Simulation summary

T′-Nd₂CuO₄ (I4/mmm, #139) / BEEF-vdW (remark: 4f moments left out) / spin moment of copper: 0.07 μB; vs experiment: ordered moment 0.46 μB (for Cu, neutron scattering)
tetragonal LaCuOS (P4/nmm, #129) / revTPSS / cell volume per atom: 16.5 Å3/atom; vs experiment: volume 17.00 Å³/atom (diffraction)
Mn2SiO4 (Pnma) / DFT (PBE) / C33: 225 GPa / C44: 37.0 GPa / C66: 22.8 GPa
TaCl3 (C2/m) / LAK (remark: in its own antiferromagnetic order) / total magnetic moment per atom: 0.00 Bohr magnetons per atom
scheelite-type NaIO₄ / DFT (PBEsol) (remark: of the electrons alone, at long wavelengths) / RI: 1.82 / birefringence δ: 0.0675; vs experiment: refractive index 1.705 (H0_4, tetragonal, at 589 nm, in the basal plane)
rock-salt KBr (Fm-3m) / DFT-LDA / isotropic shear modulus: 9.69 GPa / isotropic Young's modulus: 25.1 GPa / aggregate Poisson's ratio: 0.294 / C11: 50.3 GPa / C12: 5.3 GPa / C13: 5.3 GPa; vs experiment: shear modulus 7.85 GPa, Young's modulus 26.9 GPa (cubic, single crystal), Poisson's ratio 0.283 (298.15 K), C11 34.6 GPa (rock-salt, single crystal, 293 K), C12 5.8 GPa (cubic, single crystal, 298 K)
Hf2SnC MAX phase (P63/mmc) / OFR2 / isotropic shear modulus: 91.4 GPa / isotropic Young's modulus: 228 GPa / aggregate Poisson's ratio: 0.248 / C11: 257 GPa / C12: 70.1 GPa / C13: 112 GPa; vs experiment: Young's modulus 237 GPa
Ni₂SiO₄ spinel / r2SCAN meta-GGA / isotropic shear modulus: 107 GPa / isotropic Young's modulus: 277 GPa / aggregate Poisson's ratio: 0.296 / C11: 375 GPa / C12: 152 GPa / C13: 152 GPa; vs experiment: shear modulus 106 GPa (spinel, single crystal, 298 K), C11 366 GPa (spinel, single crystal, 298 K), C12 155 GPa (single crystal, 293 K, Brillouin spectroscopy); Ni2SiO4 (olivine, Pnma): Poisson's ratio 0.29 (single crystal, 298 K, Hill average of single-crystal constants, Brillouin scattering)
Cr2O3 (R-3c) / rev-vdW-DF2 / calculated min. direct gap: 1.55 eV; vs experiment: Cr2O3 (corundum, R-3c): smallest direct gap 3.2 eV (film, 300 K, UV-Vis-IR absorption)
CrB-type NbB (Cmcm, #63) / rev-vdW-DF2 / cell parameter a: 3.297 Å / b: 8.731 Å / c lattice constant: 3.163 Å; vs experiment: a = 3.297, b = 8.722, c = 3.165 Å (on the paper's own axes)
marcasite-type FeSe₂ (Pnnm, #58) / DFT (PBEsol) / total magnetic moment per atom: 0.00 Bohr magnetons per atom
C14 HfAl₂ (P6₃/mmc, #194) / AM05 / formation energy: -0.46 eV atom⁻¹